First-principles data

* ZrSi2-type titanium digermanide: DFT-r2SCAN ΔEf -0.40 eV atom⁻¹
* MnVO4 in Imma, orthorhombic: DFT-r2SCAN ΔEf -2.34 eV atom⁻¹
* K2La2O(BO3)2 in P21/c, monoclinic: DFT-r2SCAN ΔEf -3.00 eV atom⁻¹
* LaPtAg in Cmcm, orthorhombic: DFT-r2SCAN ΔEf -0.81 eV atom⁻¹
* Tl4ThSe4 in C2/m, monoclinic: HSE06+D3 ΔEf -0.94 eV atom⁻¹
* B2 YIr: DFT-r2SCAN ΔEf -0.86 eV atom⁻¹ [expt.: formation enthalpy -132 kJ/mol, or -0.683 eV/atom (powder, direct synthesis calorimetry at 1473 K)]
* Ba2MnZn2As2O2 in I4/mmm, tetragonal: DFT-r2SCAN ΔEf -1.56 eV atom⁻¹
* AlTi3N2 in P63/mmc: DFT-r2SCAN ΔEf -1.51 eV atom⁻¹